{"formula": "Sn₄SiGe₃", "sg": "P3m1, #156", "xc": "PET-OMAD-S (machine-learned potential)", "mean atomic volume [Å3/atom]": 28.1}
{"formula": "CuAgCaSi₂", "sg": "F222, #22", "xc": "LDA (VWN)", "mean density of states in a window of roughly ±0.4 eV centred on EF [states/eV per atom]": 0.313}
{"formula": "Ti₃C", "sg": "Immm, #71", "xc": "HSE06 hybrid DFT", "mean density of states in a window of roughly ±0.2 eV centred on EF [states/eV per atom]": 0.595, "avg. Fermi velocity vF [10⁵ m/s]": 3.579}
{"formula": "Pt₂S₃Te", "sg": "P3m1, #156", "xc": "optB88-vdW", "computed Eg [eV]": 0.00}
{"formula": "Sn₂ZrSe₆", "sg": "C2/m, #12", "xc": "BEEF-vdW", "remark": "doubtful: it relaxed to a cell whose proportions differ from the given one's by over 8%", "mean atomic volume [Å3/atom]": 29.5}
{"formula": "PtTa", "sg": "P4/nmm, #129", "case": "(100) plane strained biaxially by +1.5%", "xc": "EAM (force field)", "mean atomic volume [Å3/atom]": 17.2}
{"formula": "RuSr₂H₆", "sg": "Fm3̄m, #225", "xc": "mBEEF", "mean atomic volume [Å3/atom]": 12.5, "experiment": "volume = 12.19 Å³/atom (diffraction)"}
{"formula": "Mg3Cu6AlGa2", "sg": "C2/m", "xc": "r2SCAN meta-GGA", "mean density of states in a window of roughly ±0.4 eV centred on EF [states/eV per atom]": 0.238, "max. Γ phonon freq. (computed cell) [1/cm]": 333.3, "mixing energy relative to MgCu₂Ga and MgCu₂Al in the P4/mmm structure [meV/atom]": 5.181}